Simulation summary

Formula & Space group & Case & measured & Method & Theoretical energy band gap [eV] \\
\hline
trigonal Hf$_2$CN$_4$ & No. 164 & under biaxial strain of +3% in the (0001) plane, other dimensions fixed & - & HSE & 3.37 \\
tetragonal scheelite VBiO$_4$ & - & (001) biaxial strain, ε = -0.8% & - & HSE & 3.40 \\
orthorhombic WB$_4$ & No. 71 & - & - & DFT-LDA & 0.00 \\
monoclinic RuO$_4$ & No. 15 & (100) biaxial strain, ε = -3% & - & HSE06+D3(BJ) & 3.40 \\
orthorhombic In$_3$AgNiRh & No. 38 & (001) biaxial strain, ε = +2% & - & BEEF-vdW & 0.00 \\
monoclinic SbAsTe$_3$ & No. 11 & - & - & HSE & 0.52 \\
trigonal Sn$_3$Au$_3$CuAg & No. 156 & (10-10) biaxial strain, ε = +3% & - & r²SCAN & 0.00 \\
hexagonal CoAlNb & No. 194 & with the lattice vectors of NbRuCo & - & r²SCAN & 0.00 \\
intermetallic Nb₂VPt & P4₂/mmc & FM spin arrangement & - & HSEsol & 0.00 \\
orthorhombic AgCuCo$_6$ & No. 25 & - & - & HSE & 0.00 \\
tetragonal Ga$_4$Cd$_3$PtSr$_2$ & No. 115 & with the lattice vectors of Sr$_2$PtZn$_3$Ga$_4$ & - & HISS & 0.00 \\
monoclinic GaAgMg$_2$SeS$_3$ & No. 8 & - & - & HSE & 3.06 \\
orthorhombic SnGa$_2$MgN$_4$ & No. 25 & - & - & r²SCAN0 & 3.01 \\
HfZrIr2Co2Cd2 & P-4m2 & on the lattice of HfZrIr2Co2In2 & - & DFT-LDA & 0.00 \\
tetragonal Au$_4$AgBa$_2$Sb$_3$ & No. 115 & +1.5% [110] uniaxial strain & - & HSE & 0.00 \\
A15 V3Ge & Pm-3n & +3.6% shear strain between [110] and [001] & unstrained V3Ge (A15, Pm-3n): band gap 0 eV (a metal, no gap) & HSE & 0.00 \\
zinc-blende CdSe & - & under biaxial strain of +2.4% in the (110) plane, other dimensions fixed & unstrained CdSe (zincblende, F-43m): band gap 1.7 eV (300 K) & AM05 & 0.40 \\
monoclinic Al$_8$PAs$_3$Sb$_4$ & No. 5 & +1.5% [010] uniaxial strain & - & vdW-DF-cx & 1.21 \\
trigonal Ru$_2$SrO$_6$ & No. 162 & (11-20) biaxial strain, ε = +1.5% & unstrained Ru2SrO6 (P-31m): band gap 0.4 eV (single crystal, 10 K, Ru L3 RIXS) & HSE & 0.00 \\
monoclinic Hf$_2$Te$_3$SeCl$_4$ & No. 8 & - & - & HSEsol & 1.04 \\
monoclinic La$_6$PAs$_5$ & No. 12 & +4.5% [001]/[010] shear strain & - & r²SCAN & 0.00 \\
AuBSe2 & I-42d & - & - & GW (G0W0 from HSE06) & 1.73 \\
inverse perovskite InTi$_3$N & - & (111) biaxial strain, ε = +1.2% & - & HSEsol & 0.00 \\
La2Mn3ZnGe4 & P-4m2 & - & - & GGA-PBEsol & 0.00 \\